Computed values

DFT-PBEsol gives hexagonal Be3 Na2 S4 (P-6m2) (+1.2% biaxial strain in the (0001) plane) an a-axis lattice constant of 7.041 angstrom, a lattice constant c of 4.250 angstrom, a crystallographic density D_x of 1.832 g cm⁻³, a nearest-neighbor distance averaged over all atoms of 2.225 angstrom, a shortest S nearest-neighbour distance of 2.017 angstrom and a longest S–X distance (X = first-shell neighbor) of 2.053 angstrom. DFT-PBEsol predicts that tetragonal O6 Sr1 Ti2 Zr1 (P4/mmm) (at 16 GPa) has a magnetization M of 0.00 μ_B/atom. r²SCAN+rVV10 predicts that trigonal B1 Ga1 N1 P1 (P3m1) has an electronic DOS in a window of about ±0.2 eV centered on the Fermi energy of 0.217 states/eV per atom. DFT (LDA) predicts that monoclinic ordered Ge0.5Si2.5N4 (Pm) (-2.25% biaxial strain in the (100) plane, other dimensions held) has a hole effective mass (harmonic mean over directions) of 1.169 m0 and a mean in-plane stress (negative in compression) of -14.35 GPa. DFT (LDA) gives rhombohedral ordered AlP0.5Sb0.5 (R3m) (+0.5% biaxial strain in the (0001) plane) a strain energy of 0.569 meV per atom and a mean in-plane stress (negative in compression) of 0.743 GPa. rigid-ion Morse (force field) gives rhombohedral O3 Sn1 Zn1 (R32) (at 5 GPa) a volume per atom of 10.8 Å³/atom. DFT (LDA) predicts that cubic Al1 F3 (Pm-3m) (+1% biaxial strain in the (001) plane) has an effective mass of electrons of 0.55 m0. HSE06@PBE gives tetragonal ordered W0.5Mo0.5O3 (P4212) a theoretical band gap of 2.11 eV. revTPSS predicts that Ni (Fm-3m) has a stiffness matrix element C12 of 196.8 GPa, a stiffness matrix element C44 of 160.7 GPa, a largest single-site spin moment (m_max) of 0.673 μB, a Poisson's ratio (Hill) of 0.296, a polycrystalline longitudinal sound velocity of 6.483 km/s and a transverse wave speed c_T in a polycrystalline solid of 3.489 km/s. Experiment gives Ni (Fm-3m) a C12 of 153 GPa (fcc), a C44 of 124.2 GPa (single crystal, 300 K), an ordered moment of 0.6 μB (for Ni, reduced to saturation at 0 K), a Poisson's ratio of 0.31 (293 K), a longitudinal speed of sound of 6040 m/s (298 K) and a transverse speed of sound of 3080 m/s, or 3.08 km/s (fcc). CHGNet 0.3.0 (machine-learned potential) gives InBiFe2O6 (R3) a volume per atom of 12.3 Å³/atom. DFT-PBEsol gives Zn3S2Se (I-4m2) a volume per atom of 20.2 Å³/atom. PET-OMat-S (machine-learned potential) gives hexagonal Ge1 La2 (P63/mmc) a K_0 of 50 GPa. DFT-PBEsol gives a 2D form of Cd1 H2 O2 (-2% biaxial strain in its plane) a conduction band minimum below the vacuum level of 2.02 eV. DFT-PBE predicts that tetragonal ordered Fe3Ge0.5Si0.5 (P4/mmm) (+2% biaxial strain in the (001) plane, other dimensions held) has an electronic DOS in a window of about ±0.2 eV centered on the Fermi energy of 0.775 states/eV per atom, a spin polarization near the Fermi level of -47.69 %, a largest single-site spin moment (m_max) of 2.252 μB, a strain energy of 10.92 meV per atom and a mean in-plane stress (negative in compression) of 7.175 GPa. GFN1-xTB (tight binding) predicts that wurtzite GaP (P63mc) has a stiffness matrix element C44 of 32.36 GPa. PBE+D3(BJ) predicts that hexagonal Al1 B1 N2 (P-6m2) (at 4 GPa) has a min. optical phonon freq. at Γ (imag. as negative) of -182.3 1/cm and a ⟨ε_∞⟩ of 5.187. DFT-PBEsol gives Zn3Bi2 (Pn-3m) a crystallographic density D_x of 7.577 g cm⁻³, a nearest-neighbor distance averaged over all atoms of 2.796 angstrom, an a-axis lattice constant of 6.456 angstrom and an avg. NN distance at the Zn site (4 neighbors) of 2.796 angstrom. SCAN gives FeCo (Pm-3m) (on the lattice of TiCo) a largest single-site spin moment (m_max) of 3.150 μB. As measured, unstrained FeCo (Pm-3m) has an ordered moment of 2.9 μB (for Fe, ordered alloy, neutron diffraction and magnetometer). EAM (force field) predicts that Fe6CoPt (P4/mmm) has a K_0 of 210 GPa. PET-OMAD-S (machine-learned potential) predicts that GeSi2O6 (C222) (+1% uniaxial strain along [010]) has a volume per atom of 14.7 Å³/atom. LDA (VWN)+SOC gives eta-Hf3N2 (R-3m) (+2% biaxial strain in the (0001) plane) an electronic DOS in a window of about ±0.2 eV centered on the Fermi energy of 0.320 states/eV per atom. MACE-MPA-0 (machine-learned potential) predicts that C14 Laves phase NbFe2 (P63/mmc) has a volume per atom of 13.3 Å³/atom. DFT-PBE predicts that rhombohedral Co1 Cr1 O3 (R3c) (remark: not the ground state) has a formation enthalpy of -1.50 eV per atom. DFT (r2SCAN) predicts that tetragonal C3 Mo1 Si3 W2 (I4mm) has a formation enthalpy of 0.38 eV per atom.